{"formula": "CuInSeS", "sg": "P-4", "case": "2 + 2 superlattice", "xc": "LDA+U", "electron effective mass [electron masses]": 0.05}
{"formula": "Ta2Cr3Co", "sg": "R-3m", "xc": "HSE06", "remark": "doubtful", "magnetic moment [μB per atom]": 0.74}
{"formula": "YSe2", "sg": "Immm", "xc": "WC", "remark": "doubtful", "reflectance at 589 nm [%]": 22.43, "refractive index at 589 nm": 2.669, "extinction coefficient at 589 nm": 0.549}
{"formula": "LiAuS", "sg": "Cmcm", "xc": "PBEsol", "formation energy [eV per atom]": -0.64}
{"formula": "Rb2SrCaAsP", "sg": "Pm", "case": "2 + 2 superlattice", "xc": "PET-OMat-S (machine-learned potential)", "formation energy [eV per atom]": -0.77}
{"formula": "NbCoSi", "sg": "F-43m", "xc": "LDA", "bulk modulus [GPa]": 220}
{"formula": "MgZnO2", "sg": "P3m1", "case": "1 + 1 superlattice", "xc": "PET-OMat-S+D3(BJ) (machine-learned potential)", "bulk modulus [GPa]": 126}
{"formula": "Mn2FeIr2CoAlGa", "sg": "P-4m2", "case": "2 + 2 superlattice", "xc": "HSE06", "largest spin moment on one atom [μB]": 4.005}
{"formula": "CaAg2", "sg": "P6/mmm", "xc": "PBEsol", "volume [Å³ per atom]": 22.6, "experimental value": "CaAg2 (Imma): volume 23.05 Å³/atom (diffraction)"}
{"formula": "TlInSn2Bi2", "sg": "Pm", "case": "2 + 2 superlattice", "xc": "mBEEF", "formation energy [eV per atom]": 0.11}
{"formula": "Cs2Cd2PSb", "sg": "P4mm", "xc": "HSE06", "computed band gap [eV]": 0.51}
{"formula": "Sr2CaMgPb2", "sg": "Pmc21", "case": "1 + 1 superlattice", "xc": "r2SCAN", "formation energy [eV per atom]": -0.68}